| formula | symmetry | case | measured | method | remark | result |
|---|---|---|---|---|---|---|
| chalcopyrite LiGaTe2 | I-42d, #122 | - | - | r2SCAN+rVV10 | - | crystal density 4.67 g/cm3; energy relative to competing phases -20 meV atom⁻¹; E_coh 3.13 eV atom⁻¹ |
| gallium β-alumina (GaAl11O17) | - | (0001)-oriented surface | - | DFT (r2SCAN) | - | ionization potential (IP) 6.25 eV |
| YIn11N12 | Cm | - | - | r2SCAN+rVV10 | - | formation energy -0.28 eV atom⁻¹ |
| K4 O1 Rb2 | P21/m, #11 | - | - | DFT (r2SCAN) | - | mean interband contribution to Im ε between 800 and 2500 nm 2.4; mean absorption cross section per unit volume of a small sphere in water at wavelengths from 700 to 1350 nm 66.3 μm² per μm³; mean absorption cross section per unit volume of a small sphere in water at wavelengths from 400 to 700 nm 19.5 μm² per μm³ |
| Sc6C2O2N | P-3m1 | - | - | DFT (r2SCAN) | - | net spin moment 0.00 μB/atom |
| Mo1 S4 W1 | Pmma, #51 | - | Mo1 S4 W1 (alloy, P63/mmc): band gap 1.4 eV (photoluminescence at ambient conditions) | hybrid DFT (HSE06) | - | calculated bandgap 1.49 eV |
| Na1 Sb2 Th1(100) surface | Pbcm, #57 | - | - | r2SCAN+rVV10 | - | surface energy 0.71 J/m² |
| Cd3 Na2 O10 Si3 | C2/c, #15 | - | - | hybrid DFT (HSE06) | - | n-type DOS effective mass m_d* at the HSE06 level 0.42 m₀; electron complexity factor (HSE06) 1; m_e* (HSE06, lightest direction) 0.41 m₀; largest principal electron effective mass (HSE06) 0.46 m₀; minimum vertical separation between the two lowest conduction bands near the CBM (HSE06) 1.48 eV; assured N_v*K* for electrons (HSE06) 1 |
| Ba1 Cu1 S3 Sc1(011) surface | Cmcm, #63 | - | - | DFT (r2SCAN) | - | surface energy 0.57 J/m² |
| As4 Si3 | C2/m, #12 | - | - | hybrid DFT (HSE06) | - | calculated bandgap 1.49 eV |
| B2 C4 Y1 | Pm, #6 | - | - | DFT (r2SCAN) | - | V/N 10.2 Å³/atom |
| Co1 Li1 Mg6 O18 Ta4 | P3, #143 | - | - | r2SCAN+rVV10 | - | net spin moment 0.00 μB/atom |
| C1 Re2 | P63/mmc, #194 | - | bulk modulus 375 GPa (single crystal, single-crystal XRD under compression) | the RPA on the bulk modulus (on r2SCAN's orbitals) | - | bulk modulus in the random-phase approximation 403 GPa |
| Ni1 O4 Sr3 | Pmmm, #47 | - | - | r2SCAN+rVV10 | - | net spin moment 0.00 μB/atom |
| Fe1 O4 Rh2 | I41/amd, #141 | - | - | r2SCAN+U | - | calculated bandgap 1.15 eV |
| F6 Si1 Tl2(10-10) surface | P63mc, #186 | - | - | r2SCAN+rVV10 | - | surface energy 0.29 J/m² |
| Ba1 Bi1 K1 | F-43m, #216 | - | - | DD-r2SCANH with spin-orbit coupling | - | E_g^dir − E_g (DD-r2SCANH) 0.53 eV |
| Cs6CdTl6Pb6 | R-3 | (10-11) surface | - | DFT (r2SCAN) | - | surface energy 0.16 J/m² |
| As1 Si6 | Pnma, #62 | - | - | DFT (r2SCAN) | - | crystal density 2.84 g/cm3; E_coh 4.32 eV atom⁻¹; N(E_F) 0.326 per eV per atom |
| B4 Co1 Y1 | Pbam, #55 | - | - | DFT (r2SCAN) | - | maximum on-site magnetic moment 0.94 μB; volume magnetization μ_0M 0.00 T; Fermi-level spin polarization magnitude 0.00 %; energy gain of the FM state over the most stable alternative spin configuration -24 meV per magnetic atom |
| wurtzite BeS | - | gap: G0W0 | - | MPB, on r2SCAN+rVV10 with the gap of G0W0 from r2SCAN | - | shortest anomalous-dispersion wavelength λ_min of a waveguide 521 nm |
| Li1 O4 Ru2 | Fd-3m, #227 | - | - | DFT (r2SCAN) | - | elastic shear modulus 55 GPa; modulus of elasticity 146 GPa |
| Co1 Fe4 Ni2(11-20) surface | R-3m, #166 | - | - | DFT (r2SCAN) | - | surface energy 2.30 J/m² |
| Al1 Cu6 Zn2 | Cmmm, #65 | - | - | DFT (r2SCAN) | - | crystal density 8.20 g/cm3; energy relative to competing phases 8 meV atom⁻¹; E_coh 3.45 eV atom⁻¹; N(E_F) 0.29 per eV per atom |
| Cd4 In6 Sb12 Te1 | I-43m, #217 | temperature: 300, bands: hse06, carriers: electrons, doping: 19 | - | perturbation theory (r2SCAN) | - | ε_∞ (AMSET input) 11.4 |
| Al1 B3 O6 | P63/m, #176 | - | - | DFT (r2SCAN) | - | V/N 10.4 Å³/atom |
| PbBi3 | Im-3m | - | - | r2SCAN+rVV10 | - | crystal density 10.33 g/cm3; energy relative to competing phases 56 meV atom⁻¹; E_coh 2.63 eV atom⁻¹; N(E_F) 0.48 per eV per atom |
| CuBe2BS4 | I-4 | temperature: 300 | - | hybrid DFT (HSE06) | - | lattice thermal conductivity along the most conductive direction at 300 K from the Boltzmann transport equation with HSE06 24.43 W m-1 K-1; mean lattice contribution to the thermal conductivity at 300 K with all elements monoisotopic (Boltzmann equation, HSE06) 23.56 W m-1 K-1; relative weight of the four-phonon channel in the scattering of phonons that carry heat, from HSE06-based Boltzmann transport at 300 K 5.2 %; phonon mean free path at which the normalized cumulative κ_L reaches 0.5 (BTE with HSE06, T = 300 K) 488.0 nm; κ_lat (a axis, 300 K, HSE06 BTE) 24.43 W m-1 K-1; BTE-calculated LTC along the b axis at 300 K using HSE06 24.43 W m-1 K-1 |
| Bi1 Nb3 Sb1 Te5(101) surface | Fmm2, #42 | - | - | r2SCAN+rVV10 | may be polar | surface energy 1.08 J/m² |
| Au1 B1 Se2(010) surface | Pna21, #33 | - | - | DFT (r2SCAN) | perhaps lowered by a distortion | surface energy 0.09 J/m² |
| TaWCN | Pmm2 | - | - | DFT (r2SCAN) | - | formation energy -0.73 eV atom⁻¹ |
| Tl2InGaTe4 | C2/c | - | - | r2SCAN+rVV10 | - | formation energy -0.41 eV atom⁻¹ |